Simulation summary

SrSnP [P4/nmm, No. 129]
functional: optB86b-vdW
average volume per atom: 28.2 Å³ per atom

Na5O2Cl [Cmmm, No. 65]
functional: r2SCAN+rVV10
average volume per atom: 17.7 Å³ per atom

InBF4 [Pbcn]
functional: r2SCAN+rVV10
average volume per atom: 15.2 Å³ per atom
experiment: InBF4 (Pnma): volume = 16.09 Å³/atom (diffraction)

LiScIn2Br6 [Fm-3m, No. 225]
functional: r2SCAN+rVV10
average volume per atom: 28.9 Å³ per atom

weberite-type La3TaO7
functional: r²SCAN
average volume per atom: 15.0 Å³ per atom

TiTa2 [I4/mmm, No. 139]
functional: GGA-PBE
average volume per atom: 17.9 Å³ per atom

SrCuSeF [P4/nmm, No. 129]
functional: r2SCAN+rVV10
average volume per atom: 17.8 Å³ per atom
experiment: volume = 18.25 Å³/atom (diffraction)

CsLuCdTe3 [Cmcm, No. 63]
functional: r2SCAN+rVV10
average volume per atom: 36.1 Å³ per atom
experiment: volume = 36.40 Å³/atom (293 K, diffraction)

skutterudite CeRu4P12
functional: r²SCAN
average volume per atom: 15.4 Å³ per atom

HgZn(SCN)4 [I-4]
functional: r²SCAN
average volume per atom: 20.3 Å³ per atom
experiment: volume = 19.51 Å³/atom (293 K, diffraction)

ThAg2 [P6/mmm, No. 191]
functional: r²SCAN
average volume per atom: 22.9 Å³ per atom
experiment: volume = 22.65 Å³/atom (diffraction)

ScZr3Cd4 [I4/mmm]
functional: GGA-PBE
average volume per atom: 21.9 Å³ per atom

inverse perovskite Ba3PbO
functional: r²SCAN
average volume per atom: 33.1 Å³ per atom
experiment: volume = 32.54 Å³/atom (diffraction)

GaBr3Cl6 [R-3, No. 148]
functional: r2SCAN+rVV10
average volume per atom: 26.5 Å³ per atom

TiTcH [P4/mmm]
functional: r²SCAN
average volume per atom: 10.7 Å³ per atom

KMgRhF6 [F-43m, No. 216], spin-restricted
functional: rev-vdW-DF2
average volume per atom: 14.1 Å³ per atom